Experimentally, Mg2SiO4 (forsterite, Pnma) at ambient pressure has a band gap of 7.8 eV. SCAN gives olivine Mg2SiO4 (at 7.5 GPa) a calculated bandgap energy of 5.96 eV.
As measured, unstrained BaTiO3 (P4mm) has an electronic permittivity of 5.4. As measured, unstrained BaTiO3 (orthorhombic, Amm2) has a refractive index of 2.395 (at 589 nm, least principal value). DFT (PBE) predicts that BaTiO3 in Amm2 (under uniaxial strain of +1% in the [010] direction) has a lowest Γ-point phonon frequency excluding acoustic modes (imaginary reported as negative) of 85.16 cm-1, an average high-frequency dielectric constant of 5.468 and a direction-averaged n(0) of 2.338.
DFT (PBE) predicts that FeCo2Ni in P4/mmm has an atomic volume of 11.1 Å³ per atom.
SevenNet-l3i5 (machine-learned potential) predicts that ordered GaP0.2As0.6Sb0.2 in R3m has a compression modulus of 60 GPa.
DFT (PBE) predicts that a 2D sheet of ordered W0.75Mo0.25S1.75Te0.25 (remark: doubtful) has a direction-averaged hole mass mh (harmonic mean) of 0.496 m_e.
SevenNet-0 (machine-learned potential) predicts that W3CrFe8 in P3m1 has an atomic volume of 12.0 Å³ per atom.
PET-OMAD-S (machine-learned potential) gives Hf5CN4 in R-3m an atomic volume of 11.5 Å³ per atom.
Experimentally, GeSe (Pnma) at ambient pressure has a band gap of 1.0 eV (single crystal, optical absorption). DFT (PBE) gives rock salt GeSe in Fm-3m (at 3 GPa) a calculated bandgap energy of 0.00 eV.
DFT (PBE) gives TiTaN in Cmmm (at the lattice parameters of TiMoN) an average nearest-neighbor distance ⟨dNN⟩ of 2.055 Å and a ⟨d⟩ from the Ta site to its 3 NNs of 2.105 Å.
MACE-MPA-0 (machine-learned potential) gives TaSiC2 in P3m1 (+1.5% biaxial strain in the (0001) plane) an E_strained − E_unstrained of 3.193 meV/atom and an average of the two in-plane principal stresses (tension taken as positive) of 2.687 GPa.
HSE06@PBE gives a 2D sheet of Sb2STe2 a calculated smallest valence-to-conduction band gap at the same k-point of 1.215 eV.
DFT (PBE) predicts that TiPdSi2 in P4/mmm has an atomic volume of 14.3 Å³ per atom.
PET-OMAD-S (machine-learned potential) gives Sc3InGa2N6 in C2/m (C2/m-type order, 40% pairs of dissimilar atoms) a relative energy E_rel (reference: C2 ordering) of -15.52 meV/atom.
SevenNet-0 (machine-learned potential) gives TiSi7C8 in P3m1 an atomic volume of 10.8 Å³ per atom.
DFT-LDA predicts that ScGe2SbS5 in P3m1 has a CBM effective mass of 0.75 m_e.
PBE+D3(BJ) predicts that PdTa2S2Se4 in C2/m has a calculated bandgap energy of 0.00 eV.
DFT (PBEsol) gives CoPtCu in P3m1 (remark: not the ground state) an electronic density of states near the Fermi level (within about 0.4 eV) of 1.028 states/eV per atom and a largest on-site spin moment of 1.746 μB.
DFT (PBE) gives CdPbBi2 in P-4m2 (remark: without LO-TO splitting) a highest phonon wavenumber at q = 0 (without LO–TO splitting) of 90 cm-1.
As measured, PbTiO3 (P4mm) has a volume of 12.66 Å³/atom (90 K, diffraction). SevenNet-l3i5 (machine-learned potential) gives cubic PbTiO3 in Pm-3m (started as Pmmm) an atomic volume of 12.5 Å³ per atom.
PBE+U predicts that Gd2PrRu in Pnma has an atomic volume of 28.5 Å³ per atom.
r2SCAN meta-GGA predicts that ordered PbZr0.5Ti0.5O3 in Pmm2 (+1% (010) biaxial strain) has an E_strained − E_unstrained of 1.237 meV/atom and an average of the two in-plane principal stresses (tension taken as positive) of 1.826 GPa.
HSE06@PBE gives HfSnSe4 in P-3m1 (-1.6% (0001) biaxial strain) a calculated smallest valence-to-conduction band gap at the same k-point of 1.601 eV.
PBEsol+SOC gives a sheet of ScSbSe3 a direction-averaged hole mass mh (harmonic mean) of 0.378 m_e.
HSEsol predicts that Ca3SiS in P3m1 (at 2 GPa) has a calculated bandgap energy of 1.32 eV.